First-principles data

When Au1 Ca1 Hg1 La1 O4 (space group P2/m, #10) is calculated with hybrid DFT (HSE06), the calculated minimum direct band gap is 3.57 eV and the calculated band gap with SOC is 3.29 eV.
When Ba2 Hf1 O6 Pb1 (space group Fm3̄m, #225) is calculated with hybrid DFT (HSE06), the calculated minimum direct band gap is 3.90 eV and the calculated band gap with SOC is 3.82 eV.
When Au4Sb4P8BrF47 (space group P1) is calculated with HSE06+D3, the calculated minimum direct band gap is 4.75 eV and the density ρ is 3.91 g cm⁻³.
When Ba2MgTeO6 (space group Fm-3m) is calculated with hybrid DFT (HSE06), the calculated minimum direct band gap is 3.94 eV.
When PrAlO3 (space group Imma) is calculated with hybrid DFT (HSE06) (remark: 4f levels left out), the calculated minimum direct band gap is 5.02 eV.
We ran hybrid DFT (HSE06) on Cu1 In2 P1 S2 (space group I4̄m2, #119) and found that its calculated minimum direct band gap is 0.98 eV and its calculated band gap with SOC is 0.98 eV.
We ran r²SCAN+U+rVV10 on Co1 Mn2 O6 (space group P3̄1m, #162) and found that its calculated minimum direct band gap is 1.77 eV.
When As10 Cs2 Na2 P2 Si11 Sn1 (space group Pm, #6) is calculated with hybrid DFT (HSE06), the calculated minimum direct band gap is 1.96 eV.
When MgZn3Se4 (space group P-43m) is calculated with r²SCAN+rVV10, the calculated minimum direct band gap is 2.13 eV.
We ran HSE06+D3 on Ca1 Te1 (space group P6₃/mmc, #194) and found that its calculated minimum direct band gap is 3.25 eV, its calculated band gap with SOC is 2.57 eV, its density ρ is 3.69 g cm⁻³ and its ΔE vs. competing phases is 241 meV per atom. When Ca1 Te1 (B1, Fm-3m) is measured, the density is 4.33 g/cm³. When Ca1 Te1 (Fm-3m) is measured, the optical gap is 4.1 eV.
We ran hybrid DFT (HSE06) on SbO(SO4)F (space group P21/c) and found that its calculated minimum direct band gap is 3.69 eV.
When S22 W7 (space group P1, #1) is calculated with hybrid DFT (HSE06), the calculated minimum direct band gap is 2.34 eV and the calculated band gap with SOC is 1.99 eV.
When As1 Ba1 Cr1 Li1 Mg1 O12 P1 Tl1 (space group P3̄, #147) is calculated with DFT (r2SCAN), the calculated minimum direct band gap is 2.47 eV and the calculated band gap with SOC is 2.38 eV.
We ran hybrid DFT (HSE06) on Ce3 Ni3 Sb4 (space group I4̄3d, #220) and found that its calculated minimum direct band gap is 0.87 eV.
When F3 Sc1 (space group Pm3̄m, #221) is calculated with hybrid DFT (HSE06), the calculated minimum direct band gap is 9.29 eV, the density ρ is 2.58 g cm⁻³ and the ΔE vs. competing phases is -4185 meV per atom. Experimentally, F3 Sc1 (Pm-3m) has a density of 2.53 g/cm³ (293 K).
When C2 N2 Si3 Zn1 (space group Pmn2₁, #31) is calculated with r²SCANh, the calculated minimum direct band gap is 3.06 eV, the density ρ is 4.11 g cm⁻³ and the ΔE vs. competing phases is 161 meV per atom.
When Ga2 O5 Zr1 (space group Cmcm, #63) is calculated with hybrid DFT (HSE06), the calculated minimum direct band gap is 5.37 eV.
When Br6 Cl26 Mg15 Os1 (space group C2/m, #12) is calculated with hybrid DFT (HSE06), the calculated minimum direct band gap is 3.76 eV and the calculated band gap with SOC is 3.47 eV.
We ran r²SCAN+D4 on Bi2 F4 Te1 (space group Cm, #8) and found that its calculated minimum direct band gap is 2.03 eV.
When LiPaO3 (space group R-3c) is calculated with hybrid DFT (HSE06), the calculated minimum direct band gap is 5.27 eV.
When Tl2Ga4O9 (space group P3c1) is calculated with hybrid DFT (HSE06), the calculated minimum direct band gap is 2.38 eV and the calculated band gap with SOC is 2.36 eV.
When Cd1 Hg1 Li4 S8 Sn2 (space group P1, #1) is calculated with hybrid DFT (HSE06), the calculated minimum direct band gap is 2.78 eV and the calculated band gap with SOC is 2.77 eV.
When Ba3 Sb1 Te1 (space group P3m1, #156) is calculated with hybrid DFT (HSE06), the calculated minimum direct band gap is 0.88 eV.
When CsMg2BiTe (space group Pnma) is calculated with HSE06+D3, the calculated minimum direct band gap is 1.51 eV, the calculated band gap with SOC is 1.14 eV, the density ρ is 5.27 g cm⁻³ and the ΔE vs. competing phases is 62 meV per atom.
We ran HSE06+D3 on As4 C12 F31 I1 N12 (space group P1, #1) and found that its calculated minimum direct band gap is 4.22 eV, its calculated band gap with SOC is 4.00 eV, its density ρ is 2.57 g cm⁻³ and its ΔE vs. competing phases is 150 meV per atom.
We ran hybrid DFT (HSE06) on As5 Ga7 Se3 (space group P2₁3, #198) and found that its calculated minimum direct band gap is 1.56 eV.
When Au2 Cl6 Te1 (space group C2/m, #12) is calculated with hybrid DFT (HSE06), the calculated minimum direct band gap is 2.76 eV.
When O3 Pd1 Sr1 (space group Pnma, #62) is calculated with hybrid DFT (HSE06), the calculated minimum direct band gap is 1.29 eV.
We ran hybrid DFT (HSE06) on S2 Se1 Zn3 (space group I4̄m2, #119) and found that its calculated minimum direct band gap is 2.94 eV and its calculated band gap with SOC is 2.85 eV.
We ran hybrid DFT (HSE06) on ilmenite-type MgGeO3 (space group R-3) and found that its calculated minimum direct band gap is 6.15 eV, its calculated band gap with SOC is 6.00 eV, its density ρ is 4.97 g cm⁻³ and its ΔE vs. competing phases is 14 meV per atom. In the lab, it shows a density of 4.97 g/cm³ (ilmenite). In the lab, MgGeO3 (Pbca) shows an optical gap of 5.68 eV (polycrystal, 295 K, diffuse reflectance).
When Br3 Pt1 S4 Sb1 Zr1 (space group P1̄, #2) is calculated with hybrid DFT (HSE06), the calculated minimum direct band gap is 2.16 eV.
We ran r²SCAN+rVV10 on Cu1 La1 Te2 (space group Pnma, #62) and found that its calculated minimum direct band gap is 1.11 eV.